DFT results

| Crystal | Space group | System | Method | Remark | Result | observed |
|---|---|---|---|---|---|---|
| CuLuSe2 | P3m1, #156 | same cell size and shape as CuGaSe2 | PET-MAD-S 1.6 (machine-learned potential) | - | lowest Γ-point phonon frequency excluding acoustic modes (imaginary reported as negative) 50.41 cm⁻¹ | - |
| CsRbTe | F-43m, #216 | - | PBEsol | - | Poisson's ratio νH in the Hill approximation 0.326; polycrystalline longitudinal elastic wave velocity vl 2.257 km s⁻¹; transverse acoustic velocity vT in polycrystalline form 1.147 km s⁻¹; Debye temperature (elastic) 101.6 K | - |
| Mg2Hg3Se3Te2 | R3m | -3% biaxial strain in the (0001) plane | r2SCAN | - | lowest Γ-point phonon frequency excluding acoustic modes (imaginary reported as negative) 13.93 cm⁻¹ | - |
| HfVInC | P-3m1, #164 | same cell size and shape as TiVInC | PBEsol | - | 300 K lattice-scattering resistivity in the basal plane 27.63 μΩ·cm; phonon-induced electrical resistivity in the c direction at room temperature 63.19 μΩ·cm; dimensionless electron–phonon coupling λel-ph 0.242; electronic mean free path at room temperature 8.471 nm | - |
| BeAl2Te4 | I-4, #82 | - | r2SCAN | - | direction-averaged hole mass mh (harmonic mean) 0.365 mₑ | - |
| SrCu2Ge | R-3m, #166 | - | MACE-MPA-0 (machine-learned potential) | - | B0 45 GPa | - |
| Nb4ZnGaC2 | P-6m2 | - | N12 | - | electronic DOS in a window of about ±0.2 eV centered on the Fermi energy 0.391 states/eV per atom | - |
| W5RuN6 | P-6m2, #187 | - | HSE06 | - | computed band gap 0.00 eV | - |
| ordered ZrW0.5Mo1.5 | R-3m, #166 | - | r2SCAN+rVV10+SOC | - | electronic DOS in a window of about ±0.2 eV centered on the Fermi energy 0.498 states/eV per atom | - |
| AlPS3Se | P1, #1 | - | MS-PBEl | - | volume per atom 25.3 Å^3/atom | - |
| ε-Ag3Sn | - | biaxial ε∥ = +1%, (001) plane | HSE06 | - | electronic DOS in a window of about ±0.2 eV centered on the Fermi energy 0.207 states/eV per atom; E(ε) − E(0) 1.476 meV atom⁻¹; mean in-plane stress (negative in compression) 1.105 GPa | - |
| Cs3AgMoWO8 | P3m1 | - | mTASK | doubtful | direction-averaged hole mass mh (harmonic mean) 7.295 mₑ | - |
| Sc3CoAu2 | P4/mmm, #123 | - | TASK | - | electronic DOS in a window of about ±0.2 eV centered on the Fermi energy 0.504 states/eV per atom; spin polarization P close to the Fermi level 18.11 %; largest single-site spin moment (m_max) 1.352 μB | - |
| SrCaAg2Au2Si4 | C222 | on the lattice of SrCaAg2Cu2Si4 | r2SCAN | - | average nearest-neighbor distance 2.562 Å; ⟨d⟩ from the Au site to its 4 NNs 2.541 Å | - |
| ordered SnYCuAs1.5P0.5 | Cm, #8 | - | r2SCAN+D3(BJ) | - | computed band gap 0.00 eV | - |
| MgAl4As4Se | R3m, #160 | same cell size and shape as CdAl4As4Se | TASK | - | computed lowest direct bandgap 3.068 eV | - |
| ZrV5W2 | I4/mmm, #139 | - | PET-MAD-S 1.6 (machine-learned potential) | without LO-TO splitting | ω_max(Γ) 284 cm⁻¹ | - |
| RuGa2 | Fddd, #70 | - | PET-OMAD-S (machine-learned potential) | - | directionally averaged lattice thermal conductivity κL at room temperature 6.358 W/m-K; lattice thermal conductivity (κxx + κyy + κzz)/3 at room temperature with one isotope per element 6.499 W/m-K | thermal conductivity 7 W/(m K) (polycrystal, 95% dense, 295 K, laser flash) |
| TiPdSi | P-6m2 | - | LDA (VWN) | - | computed band gap 0.00 eV | - |
| BeZnBr4 | I222, #23 | - | SevenNet-l3i5+D3(BJ) (machine-learned potential) | - | Hill-averaged shear modulus GH 5.50 GPa; VRH Young's modulus 14.33 GPa; highest Γ-point phonon frequency of the simulation cell 490.4 cm⁻¹; Poisson's ratio νH in the Hill approximation 0.303 | - |
| InTaF6 | Fm-3m, #225 | - | SCAN | - | computed lowest direct bandgap 4.285 eV | - |
| Fe2BiSbO8 | Immm, #71 | under uniaxial strain of +0.8% in the [100] direction | HSE06 | - | lattice parameter a 6.345 Å; unit cell dimension b 6.489 Å; unit-cell parameter c 6.699 Å; calculated density 6.868 g cm⁻³; average nearest-neighbor distance 2.000 Å; maximum first-shell Fe–neighbour separation r_max 2.039 Å | - |
| Ti3W3Al2C4 | P-3m1 | - | PET-MAD-S 1.6 (machine-learned potential) | - | Hill-averaged shear modulus GH 126.4 GPa; VRH Young's modulus 309.7 GPa; elastic constant C11 339.0 GPa; elastic constant C12 99.61 GPa; elastic constant C13 119.1 GPa; elastic constant C33 338.0 GPa | - |
| BaIrPdO6 | P312, #149 | biaxial ε∥ = -0.8%, (0001) plane | LAK | - | largest single-site spin moment (m_max) 1.592 μB | - |